r²SCAN predicts that tetragonal CoSn2 [I4/mcm, No. 140] has an electrical resistivity at 300 K of 12.5 μΩ-cm.

r²SCAN predicts that rhombohedral BaNiGa2 [R-3m, No. 166] has an electrical resistivity at 300 K of 39.6 μΩ-cm.

GGA-PBEsol gives PdAlO2 [P63/mmc] (on the lattice of PdGaO2) an electrical resistivity at 300 K of 5.3 μΩ-cm.

GGA-PBEsol predicts that tetragonal SrPd2Ge2 [I4/mmm, No. 139] has an electrical resistivity at 300 K of 30.3 μΩ-cm.

GGA-PBEsol predicts that VPdS2 [P-6m2] has an electrical resistivity at 300 K of 35.7 μΩ-cm.

GGA-PBEsol predicts that trigonal NbVInC [P-3m1, No. 164] has an electrical resistivity at 300 K of 43.0 μΩ-cm.

r²SCAN predicts that orthorhombic Sc2PdCuAl4 [Amm2, No. 38] has an electrical resistivity at 300 K of 23.4 μΩ-cm.

GGA-PBEsol predicts that tetragonal Cu3Si [P4/mmm, No. 123] has an electrical resistivity at 300 K of 6.0 μΩ-cm. In experiments on Cu3Si (phase not stated), the resistivity is 53 μΩ cm (film, 293 K).

GGA-PBEsol gives tetragonal VW2NbSi8 [P4/mmm, No. 123] an electrical resistivity at 300 K of 16.7 μΩ-cm.

GGA-PBEsol gives hexagonal ScTiRh [P-62m, No. 189] (remark: doubtful) an electrical resistivity at 300 K of 147.8 μΩ-cm.

r²SCAN gives orthorhombic Ti2V2CN3 [Cmmm, No. 65] an electrical resistivity at 300 K of 40.4 μΩ-cm.

r²SCAN predicts that Ca2La2Ir [P4/mmm] has an electrical resistivity at 300 K of 53.0 μΩ-cm.

r²SCAN gives LaIrGa3 [I4mm] an electrical resistivity at 300 K of 34.5 μΩ-cm.

r²SCAN gives trigonal Hf2CoPtGe2 [P3m1, No. 156] an electrical resistivity at 300 K of 59.8 μΩ-cm.

r²SCAN predicts that tetragonal TaNi2Ga [P4/mmm, No. 123] (on the lattice of VNi2Ga) has an electrical resistivity at 300 K of 10.4 μΩ-cm.

GGA-PBEsol predicts that hexagonal TiNiCuAl [P-6m2, No. 187] (on the lattice of ZrNiCuAl) has an electrical resistivity at 300 K of 76.2 μΩ-cm.

GGA-PBEsol predicts that trigonal YGa2Ge2 [P-3m1, No. 164] (on the lattice of YAl2Ge2) has an electrical resistivity at 300 K of 32.0 μΩ-cm.

GGA-PBEsol gives SrCaNiGa [R3m] an electrical resistivity at 300 K of 26.8 μΩ-cm.

r²SCAN predicts that rhombohedral Ag2In [R3m, No. 160] has an electrical resistivity at 300 K of 7.6 μΩ-cm.

r²SCAN gives orthorhombic ZrNb2WP4 [Pmm2, No. 25] (on the lattice of TaNb2WP4) an electrical resistivity at 300 K of 46.7 μΩ-cm.

r²SCAN gives hexagonal AuRh3 [P-6m2, No. 187] an electrical resistivity at 300 K of 24.7 μΩ-cm.

r²SCAN predicts that tetragonal YCuAl5 [P4/mmm, No. 123] has an electrical resistivity at 300 K of 12.6 μΩ-cm.

GGA-PBEsol gives delafossite PdCoO2 [R-3m, No. 166] (+1.2% shear strain between [11-20] and [1-100]) an electrical resistivity at 300 K of 4.4 μΩ-cm. Experimentally, unstrained PdCoO2 (R-3m) has a resistivity of 3.05 μΩ cm (in the basal plane, 295 K, ion-beam-patterned bars).

GGA-PBEsol gives orthorhombic NiPd5GeSi2 [Amm2, No. 38] an electrical resistivity at 300 K of 19.5 μΩ-cm.